{"formula": "rock-salt ScN", "sg": "Fm-3m", "xc": "DFT-PBE", "remark": "without LO-TO splitting", "top zone-centre optical mode [cm⁻¹]": 282, "measured": "ScN (Fm-3m): highest zone-centre phonon = 340.7 cm⁻¹ (film, spectroscopic ellipsometry)"}
{"formula": "CaNiO2", "sg": "R-3m", "xc": "MACE-MPA-0 (machine-learned potential)", "remark": "without LO-TO splitting", "top zone-centre optical mode [cm⁻¹]": 517}
{"formula": "rock-salt AlN", "xc": "DFT-PBE", "remark": "without LO-TO splitting", "top zone-centre optical mode [cm⁻¹]": 452, "measured": "AlN (F-43m): highest zone-centre phonon = 646 cm⁻¹ (film, infrared spectroscopic ellipsometry)"}
{"formula": "GaInPtLi", "sg": "F-43m, No. 216", "case": "with the lattice vectors of LiPtAgGa", "xc": "DFT-PBEsol", "remark": "without LO-TO splitting", "top zone-centre optical mode [cm⁻¹]": 366}